Computed values

Ca2Au2Pb (P4/mbm) by DFT-LDA → volume per atom 23.5 A^3/atom; vs lab value: volume = 24.72 Å³/atom (293 K, diffraction)
ordered Zn0.75Cd0.25Te0.75Se0.25 (#160) by GGA-PBEsol → volume per atom 27.8 A^3/atom
CrGe2Se3 (#71) by GGA-PBEsol → volume per atom 20.2 A^3/atom
Al2B2SbP3 (#42) by GGA-PBEsol → volume per atom 17.3 A^3/atom
Zr2N (P42/mnm) by GGA-PBEsol → volume per atom 15.7 A^3/atom
HgBa2CoO4 (P4/mmm) by GGA-PBEsol → volume per atom 17.5 A^3/atom
HfTiO4 (P2/c) by GGA-PBE → volume per atom 12.9 A^3/atom
Al2InMgSi2 (#31) by PET-MAD-S 1.6 (machine-learned potential) → volume per atom 18.7 A^3/atom
Bi2O2Se (#139) by GGA-PBE → volume per atom 19.1 A^3/atom; vs lab value: volume = 18.49 Å³/atom (diffraction)
A15 PtNb3 by PET-OMAD-S (machine-learned potential) → volume per atom 16.9 A^3/atom; vs lab value: volume = 17.16 Å³/atom (diffraction)
tetragonal BaFe2As2 (I4/mmm) by PET-OMat-S (machine-learned potential) → volume per atom 20.1 A^3/atom; vs lab value: volume = 20.43 Å³/atom (293 K, diffraction)
Hf2ZrSnO8 (Immm) by GGA-PBE → volume per atom 12.9 A^3/atom
Pt by GGA-PBEsol → volume per atom 15.0 A^3/atom; vs lab value: volume = 15.09 Å³/atom (diffraction)
ZrHfCN (#123) by PET-MAD-S 1.6 (machine-learned potential) → volume per atom 12.3 A^3/atom
Mo5Ti (#123) by EAM (force field) → volume per atom 15.8 A^3/atom
ordered Cs0.5Rb0.5TlCl3 (#216) by PET-OMat-S (machine-learned potential) → volume per atom 36.0 A^3/atom